Calculated properties

[DFT (PBEsol)] LaScSb (I4/mmm, tetragonal): electronic density of states near the Fermi level (within about 0.4 eV) = 1.374 states/eV per atom
[PBE+D3(BJ)] W4S5Se3 (P1), neutral W vacancy (site 1 of 4), 24-atom cell: mean radial shift ⟨Δr⟩ of the defect's first neighbours (negative if inward) = -0.011 angstrom, maximum host-atom displacement = 0.403 angstrom
[DFT-LDA] WTaS2Se2 (P-6m2), Ga substituting for Ta, 1 in 4 (remark: doubtful: it includes the strain energy of another functional's geometry): substitution energy E_sub = 4.00 eV
[DFT (PBEsol)] CuInPI (I212121, orthorhombic), neutral copper vacancy, 32-atom cell: calculated largest Eg near the Fermi energy = 0.281 eV, calculated gap between the highest occupied and lowest unoccupied levels = 0.000 eV
[Stillinger-Weber (force field)] Zn2SeS (Cm, monoclinic): mixing energy relative to ZnSe and ZnS in the P63mc structure = 10.62 meV/atom
[PET-OMAD-S (machine-learned potential)] Sc3In2N5 (Immm): atomic volume = 11.7 Å³ per atom
[DFT (PBEsol)] InGaNAs (P3m1, trigonal), neutral indium-on-gallium antisite, 36-atom cell: electronic density of states near the Fermi level (within about 0.4 eV) = 0.302 states/eV per atom
[MS2] SnGe3Te4 (Cm, monoclinic), (010) face, 10.6 Å film (remark: doubtful: it includes the strain energy of another functional's geometry): surface energy per unit area = 0.38 J/m^2
[GLLB-SC] CuPt-ordered Ga2PAs: calculated band-gap energy = 1.40 eV; vs measured: Ga2PAs (alloy, F-43m): band gap 2.0 eV (300 K)
[PBE+D3(BJ)] HfVS4 (P2/m, monoclinic), freestanding sheet, 2 layers: calculated band-gap energy = 0.00 eV
[DFT (PBEsol)] Zr2Si (I4/mcm, tetragonal), (101) face, 8.2 Å film: average nearest-neighbor distance ⟨dNN⟩ = 2.708 angstrom, vertical distance between the film's topmost and bottommost nuclei = 6.648 angstrom, separation of the closest pair of atoms = 2.607 angstrom
[r2SCAN+SOC] ZrTaIr2Si2 (Pmn21, orthorhombic): electronic density of states near the Fermi level (within about 0.4 eV) = 0.444 states/eV per atom